DFT results

Ge8Si7C in Cm, -2.4% uniaxial strain along [001] by GFN1-xTB (tight binding) => volume 21.1 Å³ per atom
B1 ScN by DFT-LDA => volume 10.9 Å³ per atom [experiment: volume 10.94 Å³/atom (diffraction)]
W$_4$S$_5$Se$_3$ in No. 6, Pm-ordered, unlike-pair fraction 55% by HSE06 hybrid DFT => computed band gap E$_g$ 1.37 eV
SnGeRhVTe$_6$, isolated sheet by HSE06 hybrid DFT (remark: doubtful) => E$_{vac}$ − E$_{CBM}$ 4.19 eV
Cu2AgF4 in Cmmm by SevenNet-0 (machine-learned potential) => volume 14.3 Å³ per atom
HfWTi2O8 in Cmmm by DFT (PBEsol) (remark: doubtful; without LO-TO splitting) => ω$_{max}$(Γ) 704 cm-1
Li$_4$Ga$_4$S$_3$Se$_5$ in No. 156 by SevenNet-l3i5 (machine-learned potential) (remark: doubtful: it includes the strain energy of another functional's geometry) => formation enthalpy -0.60 eV/atom
Hf$_2$CN in No. 12 by DFT (PBEsol) => density of states within about 0.4 eV of the Fermi energy 0.204 states/eV per atom
InGa$_3$Al$_2$N$_6$ in No. 8, (001) plane strained biaxially by -3% by DFT-LDA => a 11.41 Å, cell parameter along the b axis 3.088 Å, c lattice constant 7.751 Å, ρ 5.811 g/cm3, mean nearest-neighbor separation 1.891 Å, distance from indium to the closest atom in its first coordination shell 2.064 Å
WMo in No. 65, (100) plane strained biaxially by +2.4%, remaining dimensions unchanged by CHGNet 0.3.0 (machine-learned potential) => strain energy E$_s$ 34.56 meV atom⁻¹, mean biaxial stress (tension positive) 12.93 GPa
HfTiO4 in Pc, +3.6% uniaxial strain along [010], other dimensions held by MACE-MPA-0 (machine-learned potential) => strain energy E$_s$ 12.93 meV atom⁻¹, σ (uniaxial, tension positive) 10.06 GPa
Sr$_5$Fe$_2$Cr$_3$O$_{14}$ in No. 164 by PBE+U => formation enthalpy -2.50 eV/atom
Cr3Si-type Mo$_3$Si by SevenNet-l3i5 (machine-learned potential) => bulk modulus 265 GPa
HfZrSi$_2$O$_8$ in No. 119, +2.4% [100] uniaxial strain by r2SCAN meta-GGA => directionally averaged hole effective mass (harmonic mean) 2.277 m₀
CaSnZr$_2$O$_6$ in No. 123, at a pressure of 4 GPa by DFT (PBEsol) => volume 13.6 Å³ per atom
LiAgCl3 in R3c by DFT (PBE) => density of states within about 0.2 eV of the Fermi energy 0.534 states/eV per atom